Computed values

- ordered W₀.₇₅Mo₀.₂₅Te₂ in P6̄m2: r2SCAN+rVV10 unit-cell edge length a 3.540 angstrom, c-axis lattice parameter 28.41 angstrom
- PtIn₂ in Fm3̄m, Pd replacing Pt, substitution level 1/8: r²SCAN unit-cell edge length a 6.410 angstrom, ⟨dNN⟩ (dopant site, 8-fold coordination) 2.771 angstrom, relative change in volume per atom -0.052 %
- ordered GaSe₀.₇₅S₀.₂₅ in P3m1, biaxially strained by -2.4% in the (0001) plane: PBE+D3(BJ) unit-cell edge length a 3.639 angstrom, c-axis lattice parameter 16.03 angstrom
- Sr2HfSnO6 in I4/m: GGA-PBE unit-cell edge length a 5.771 angstrom, c-axis lattice parameter 8.311 angstrom, density 6.822 g/cm3, average nearest-neighbor distance 2.190 angstrom, shortest interatomic distance d_min 2.077 angstrom
- ordered W₀.₂₅Mo₀.₇₅N in Fmm2, C replacing N (next to 5 Mo and 1 W), substitution level 1/12: GGA-PBEsol unit-cell edge length a 5.653 angstrom, b 5.702 angstrom, c-axis lattice parameter 9.878 angstrom, ⟨dNN⟩ (dopant site, 6-fold coordination) 2.160 angstrom, relative change in volume per atom 0.180 %
- ScPb₂NbO₆ in Pmm2: GGA-PBE unit-cell edge length a 4.006 angstrom, b 8.083 angstrom, density 7.413 g/cm3, average nearest-neighbor distance 2.038 angstrom, average nearest-neighbor distance around Sc (CN = 5) 2.080 angstrom
- ordered Sn₀.₁₈₇₅Ge₀.₅₆₂₅Si₀.₂₅ in P3m1, B replacing Si (next to 1 Ge and 3 Sn), x_B = 25%: GGA-PBEsol unit-cell edge length a 3.990 angstrom, c-axis lattice parameter 26.64 angstrom, ⟨dNN⟩ (dopant site, 4-fold coordination) 2.297 angstrom, relative change in volume per atom -5.058 %
- In₅AlP₆ in P3m1: GGA-PBE unit-cell edge length a 4.159 angstrom, c-axis lattice parameter 20.39 angstrom
- MnP-type NiSi in Pnma: GGA-PBE unit-cell edge length a 5.200 angstrom, b 3.335 angstrom, c-axis lattice parameter 5.639 angstrom, density 5.895 g/cm3, average nearest-neighbor distance 2.289 angstrom, shortest interatomic distance d_min 2.289 angstrom [measured: a = 5.182, b = 3.334, c = 5.619 Å (powder X-ray diffraction, on the paper's own axes), density = 5.86 g/cm³ (B31 (MnP type))]
- ordered WGe₀.₂₅Si₁.₇₅ in Amm2, Ga replacing Si (site 3 of 5), substitution level 1/14: GGA-PBE unit-cell edge length a 3.248 angstrom, b 6.499 angstrom, c-axis lattice parameter 15.95 angstrom, ⟨dNN⟩ (dopant site, 10-fold coordination) 2.681 angstrom, relative change in volume per atom 0.779 %
- ordered InP₀.₅As₀.₅ in P3m1, Sn replacing In (next to 3 As and 1 P), substitution level 1/18: GGA-PBE unit-cell edge length a 4.303 angstrom, c-axis lattice parameter 6.992 angstrom, ⟨dNN⟩ (dopant site, 4-fold coordination) 2.653 angstrom, relative change in volume per atom 0.605 %
- ordered CoGa₀.₅Al₀.₅ in P4/mmm: GGA-PBE unit-cell edge length a 2.876 angstrom, c-axis lattice parameter 5.741 angstrom, density 7.505 g/cm3, average nearest-neighbor distance 2.487 angstrom, shortest interatomic distance d_min 2.485 angstrom